Computed values

Formula, Symmetry, System, Functional, Remark, Result, measured
Al2CuCo, "Cmme, #67", -, r²SCAN, -, total magnetic moment per atom 0.00 μB per atom, -
GaTeCl, "P6_3mc, #186", -, r2SCAN+rVV10, -, total magnetic moment per atom 0.00 μB per atom, -
PbYb2H2, "I4/mmm, #139", "U: 5, valence: 2", "r2SCAN+U, with Yb²⁺ and U = 5 eV", -, r2SCAN+U band gap including 4f electrons 0.00 eV, -
CuNiSc2, "Fm-3m, #225", -, GGA-PBE, -, mass per unit volume 5.31 g/cm³; ΔE vs. competing phases 4 meV/atom; cohesive energy per atom 4.52 eV atom⁻¹; density of states at the Fermi level 0.78 per eV per atom, -
GaCu2Te2I, "I-4m2, #119", -, HSE, -, theoretical band gap 1.11 eV, -
Li2ZnSiS4, Pmn21, -, r²SCAN, -, mass per unit volume 2.53 g/cm³; ΔE vs. competing phases 11 meV/atom; cohesive energy per atom 3.81 eV atom⁻¹, -
Ba2SeO5, I4mm, -, HSE, -, theoretical Eg^dir 3.86 eV, -
RuBiTe, "P2_1/c, #14", -, HSE, -, theoretical band gap 0.82 eV, -
PaCoC2, Amm2, -, r²SCAN, -, enthalpy of formation -0.24 eV atom⁻¹, -
GaS, "C2/m, #12", -, HSE, -, theoretical band gap 1.92 eV, "GaS (hexagonal, P63/mmc): band gap = 2.59 eV (indirect)"
IrAsTe, P213, -, r²SCAN, -, mean atomic volume 19.9 Å3/atom, -
RbIBr2, "Pnma, #62", -, r2SCAN+rVV10, without LO-TO splitting, highest Γ-point phonon frequency 189 cm-1, -
RbSbTe2, R-3m, -, r²SCAN, -, theoretical band gap 0.92 eV, -
CsNi2In9, P6/mmm, -, r²SCAN, -, minimum over directions of the r2SCAN phonon-limited resistivity ρ at 300 K 15.91 μΩ cm, -
Ru3Ni2La5, "I2_13, #199", -, "a learned potential, Reuss's bound at 300 K, on a structure that the potential relaxed and DFT didn't", -, MLIP-predicted bulk modulus (Reuss average) at 300 K 72 GPa, -
KAs4O6I, "P6/mmm, #191", -, r2SCAN+rVV10, -, mean atomic volume 18.1 Å3/atom, volume = 18.45 Å³/atom (diffraction)
orthorhombic CuTe, -, -, "r2SCAN, from the optical spectrum", -, intraband plasma frequency 5.12 eV, -
Nb12AlGe2Sb, Fm-3, -, GGA-PBEsol, -, bulk modulus 182 GPa, -
ordered YTe0.5Se1.5, "Imm2, #44", "wavelength: 633, thickness: 10", "r2SCAN, from the optical spectrum", -, intraband plasma frequency 3.79 eV, -
Pt3Ti4, "P4/mmm, #123", -, GGA-PBEsol, -, total magnetic moment per atom 0.00 μB per atom, -
Th2IrSi3, Imm2, -, r²SCAN, -, mass per unit volume 9.92 g/cm³; ΔE vs. competing phases 41 meV/atom; cohesive energy per atom 6.48 eV atom⁻¹; density of states at the Fermi level 0.48 per eV per atom, -
LuLi2ON, "P3m1, #156", temperature: 300, Boltzmann equation in r2SCAN, -, "r2SCAN direction-averaged lattice thermal conductivity κL at 300 K 8.7 W/(m K); lattice thermal conductivity along the least conductive direction at 300 K (BTE, r2SCAN) 5.66 W/(m K); κL,max/κL,min at 300 K (r2SCAN, BTE) 1.81; average relative linewidth ⟨Γ/ω⟩ at 300 K from the r2SCAN phonon Boltzmann equation 2.7 %; fraction of the phonon thermal conductivity carried by interband tunneling at 300 K (r2SCAN BTE) 3 %", -
GaGeSiAs, R3m, -, r²SCAN, -, ε(0) 13.5, -
Zn2NH2F3, "P222_1, #17", -, r2SCAN+rVV10, -, theoretical Eg^dir 3.61 eV, -